Calculated properties

formula	space group	system	theory	remark	result	lab value
wurtzite CdSe	P6_3mc	-	DFT (PBEsol)	-	lowest zone-center optical phonon frequency (negative if imaginary) 33.00 1/cm; lattice thermal conductivity at 300 K, averaged over x, y and z 7.735 W m-1 K-1; lattice thermal conductivity perpendicular to the c axis at 300 K 7.368 W m-1 K-1; lattice thermal conductivity (κ_xx + κ_yy + κ_zz)/3 at 300 K with one isotope per element 7.939 W m-1 K-1	thermal conductivity = 9 W/(m K) (300 K, approximate), thermal conductivity = 6.2 W/(m K) (hexagonal, point group 6mm, single crystal, in the basal plane, 293 K)
K2CaGe2S4	C2/m	-	HSE06 hybrid DFT	-	theoretical bandgap energy 1.41 eV	-
Zn2Sn2S3Se	Cm	-	DFT (PBEsol)	-	average nearest-neighbor distance at the 6-coordinate Zn site 2.897 Å	-
Ga2NAs	R3m	pressurized to 6 GPa	AM05	-	density of electronic states g(E) within roughly 0.2 eV on either side of the Fermi level 0.119 states/eV per atom	-
Al2B2P3As	P3m1	-	PET-OMat-S (machine-learned potential)	-	Voigt–Reuss–Hill shear modulus 55.36 GPa; modulus of elasticity (Hill average) 139.4 GPa; second-order elastic constant C11 151.3 GPa; second-order elastic constant C12 51.00 GPa; second-order elastic constant C13 55.51 GPa; second-order elastic constant C33 267.8 GPa	-
ZrAuGa2	P4/mmm	-	HSE06 hybrid DFT	-	volume per atom 17.5 Å³ per atom	-
MoNbW2C2	Pm	-	DFT (PBEsol)	-	formation energy from the elements -0.23 eV/atom	-
La3ZnIn2	P4/mmm	-	DFT-LDA	-	volume per atom 27.0 Å³ per atom	-
ScPtAgIn	F-43m	-	DFT (PBEsol)	-	bulk modulus 131 GPa	-
HfNiCuIn	F-43m	-	PET-OMat-S (machine-learned potential)	-	volume per atom 15.8 Å³ per atom	-
NiCu3	Cmmm	-	rSCAN	-	volume per atom 11.2 Å³ per atom	-
FePd2Cu	P4/mmm	uniaxially strained by -1.5% along [001]	EAM (force field)	-	lowest zone-center optical phonon frequency (negative if imaginary) 104.3 1/cm	-
CsO	Cmce	-	r2SCAN meta-GGA	without LO-TO splitting	highest-frequency Γ mode without LO–TO splitting 825 1/cm	CsO (Immm): highest zone-centre phonon = 742.5 cm⁻¹ (powder, Raman)
VZn7	Fm-3m	-	rSCAN	-	density of electronic states g(E) within roughly 0.2 eV on either side of the Fermi level 0.310 states/eV per atom	-
Mo4VRu	P4/mmm	-	DFT (PBEsol)	-	second-order elastic constant C33 420.6 GPa; second-order elastic constant C44 96.97 GPa; direction-averaged Drude plasma frequency 4.473 eV; ħω_p,ab 4.854 eV; Drude plasma frequency for light polarized along c 3.591 eV; direction-averaged ρλ 9.867 10⁻¹⁶ Ω m²	-
Cs2SrOsO6	Fm-3m	on the lattice of Rb2SrOsO6	r2SCAN meta-GGA	-	mean NN distance 2.153 Å; average nearest-neighbor distance at the 12-coordinate Cs site 3.068 Å	-
cinnabar (HgS)	-	uniaxially strained by +1.5% along [0001]	HSE06+D3(BJ)	-	theoretical min. direct gap 2.322 eV	unstrained HgS (P3121): band gap = 2.1 eV (red form)
LuCoC2	Amm2	under +2.25% shear between [001] and [010]	DFT (PBEsol)	-	lowest zone-center optical phonon frequency (negative if imaginary) 175.3 1/cm	-
NiSi2	I4/mcm	-	PBEsol+DMFT	-	maximum PM-phase persistent d-shell moment 0.041 μ_B; largest equal-time local magnetic moment of any d shell 0.976 μ_B; quasiparticle mass enhancement 1.069	-
MgPdCuGe	F-43m	-	DFT-LDA	-	formation energy from the elements -0.35 eV/atom	-
Bi2Sb4O8Te	P-1	-	HSE06 hybrid DFT	without LO-TO splitting	highest-frequency Γ mode without LO–TO splitting 729 1/cm	-
TlCdInCl6	P312	at the lattice parameters of TlHgInCl6	HSE06 hybrid DFT	without LO-TO splitting	highest-frequency Γ mode without LO–TO splitting 265 1/cm	-
TiCuAl	P4/nmm	-	r2SCAN meta-GGA	-	volume per atom 14.4 Å³ per atom	-
NiIn4	Pm-3m	-	SOGGA	-	density of electronic states g(E) within roughly 0.2 eV on either side of the Fermi level 0.512 states/eV per atom	-